Simulation summary

## 1T-SnSe2 (P-3m1, #164), +3% shear strain between [11-20] and [1-100]
rVV10 results
remark: without LO-TO splitting
highest-frequency Γ mode without LO–TO splitting: 221 1/cm

## Th2NAsO (P3m1)
hybrid DFT (HSE06) results
calculated bandgap energy: 1.52 eV

## SrCaNI (P6_3mc, #186)
PET-MAD-S 1.6 (machine-learned potential) results
ΔEf: -1.41 eV/atom

## Sb2SnSe5 (P1, #1), -2.4% biaxial strain in the (001) plane, other dimensions held
r2SCAN+D3(BJ) results
remark: without LO-TO splitting
highest-frequency Γ mode without LO–TO splitting: 253 1/cm

## K-Ba-Bi compound KBaBi (F-43m, #216), on the lattice of KBaSb
hybrid DFT (HSE06) results
calculated minimum direct band gap: 1.845 eV

## Bi2Se2Te (I4/mmm)
DFT (r2SCAN) results
remark: without LO-TO splitting
highest-frequency Γ mode without LO–TO splitting: 182 1/cm
lab value: Bi2Se2Te (alloy, rhombohedral tetradymite, mixed Se/Te outer layers, R-3m): highest zone-centre phonon = 165 cm⁻¹ (Raman spectroscopy)

## RbK3AuICl2 (Pm, #6)
DFT-PBEsol results
calculated bandgap energy: 3.08 eV

## Mn-Pd compound MnPd5 (P4/mmm, #123)
DFT-PBEsol results
remark: not the ground state
c13: 167.2 GPa
c33: 229.3 GPa
c44: 88.92 GPa
highest spin magnetic moment among all atomic sites: 3.771 μB
Poisson's ratio νH in the Hill approximation: 0.356
polycrystalline P-wave velocity: 4.839 km/s

## CTAS (Ca3Al3Si2TaO14)
DFT-PBEsol results
remark: doubtful
hole eff. mass (directional harmonic avg.): 2.916 m_0

## Ga2Al2N3P (Pmm2, #25)
DFT-PBEsol results
cell volume per atom: 12.8 Å^3/atom

## Ti2CO (R3m, #160)
PBEsol+DMFT results
largest screened d-shell local moment in the paramagnetic phase: 0.073 μB
maximum instantaneous local moment of a d shell: 1.514 μB
quasiparticle mass renormalisation: 1.151

## BaRaPb2F8 (barium radium lead fluoride) (P4/mmm, #123)
PET-MAD-S 1.6 (machine-learned potential) results
cell volume per atom: 19.0 Å^3/atom

## InS (indium sulfide) (R-3m, #166), -3% biaxial strain in the (0001) plane
HSE06+D3(BJ) results
calculated minimum direct band gap: 2.225 eV
lab value: unstrained InS (orthorhombic, Pnnm): smallest direct gap = 2.58 eV (single crystal, 10 K, optical absorption)

## Fe-Cu-Zn compound FeCu2Zn4 (I4/mmm, #139)
PBEsol+DMFT results
largest screened d-shell local moment in the paramagnetic phase: 1.637 μB
maximum instantaneous local moment of a d shell: 2.088 μB
quasiparticle mass renormalisation: 3.679

## ScMo2B6 (scandium molybdenum boride) (P6/mmm, #191)
PET-OMat-S (machine-learned potential) results
bulk modulus B: 246 GPa

## Ta2AlC MAX phase (P6_3/mmc, #194), -3% biaxial strain in the (11-20) plane, other dimensions held
MS-PBEl results
electronic DOS in a window of about ±0.2 eV centered on the Fermi energy: 0.299 states/eV per atom
strain energy Es: 41.61 meV per atom
mean in-plane stress σ∥ (positive = tensile): -16.40 GPa

## MgZn3O4 (magnesium zinc oxide) (R-3m, #166), at 8 GPa
hybrid DFT (HSE06) results
calculated bandgap energy: 3.62 eV
lab value: Mg0.25Zn0.75O (alloy, wurtzite, P63mc): band gap = 3.8 eV (film, 300 K, optical absorption)

## In3GaSeS3 (Pm), -1% biaxial strain in the (001) plane
hybrid DFT (HSE06) results
remark: without LO-TO splitting
highest-frequency Γ mode without LO–TO splitting: 352 1/cm

## KSe (Immm)
hybrid DFT (HSE06) results
cell volume per atom: 37.8 Å^3/atom

## Pd-Au-Zn compound Pd2AuZn6 (P-62m, #189)
hybrid DFT (HSE06) results
electronic DOS in a window of about ±0.2 eV centered on the Fermi energy: 0.245 states/eV per atom

## Ga2BP3 (I-4m2, #119), on the lattice of Al2BP3
AM05 results
effective mass of electrons: 0.34 m_0

## Sc2InGaN4 (scandium indium gallium nitride) (P2/m, #10), +0.8% biaxial strain in the (001) plane
mBJ results
calculated bandgap energy: 2.47 eV

## LuNbSi (lutetium niobium silicide) (P4/nmm, #129), on the lattice of YNbSi
DFT-PBEsol results
remark: without LO-TO splitting
highest-frequency Γ mode without LO–TO splitting: 299 1/cm

## CuAlSn2O6 (copper aluminum tin oxide) (R3, #146)
MACE-MPA-0 (machine-learned potential) results
minimum optical phonon frequency ω_min at the Γ point (imaginary modes negative): 63.60 1/cm

## Pt-Pd compound PtPd5 (Cmmm, #65)
hybrid DFT (HSE06) results
cell volume per atom: 14.9 Å^3/atom

## Be2Cd3SeS4 (Cm, #8)
DFT (r2SCAN) results
theoretical density: 4.455 g cm⁻³
mean distance to the closest neighbouring atom: 2.298 Å
lattice constant a: 12.78 Å
b: 3.837 Å
c: 9.616 Å
conventional-cell β: 117.2 degrees

## Mg-Sc-Cu compound MgScCu4 (F-43m, #216)
hybrid DFT (HSE06) results
ΔEf: -0.21 eV/atom

## GaAlSb2 (gallium aluminum antimonide) (Pmc2_1, #26)
DFT-PBEsol results
remark: doubtful
effective mass of electrons: 0.13 m_0

## AlInO2Cl2 (Pmm2, #25)
vdW-DF3-opt1 results
minimum optical phonon frequency ω_min at the Γ point (imaginary modes negative): 69.54 1/cm

## CdSnS3 (cadmium tin sulfide) (Pnma, #62)
hybrid DFT (HSE06) results
calculated bandgap energy: 0.67 eV

## Nb-Ru-Al compound Nb2RuAl3 (R-3m, #166)
PET-OMAD-S (machine-learned potential) results
remark: without LO-TO splitting
highest-frequency Γ mode without LO–TO splitting: 519 1/cm

## V-Pb compound V2Pb (I4/mmm, #139)
hybrid DFT (HSE06) results
calculated bandgap energy: 0.00 eV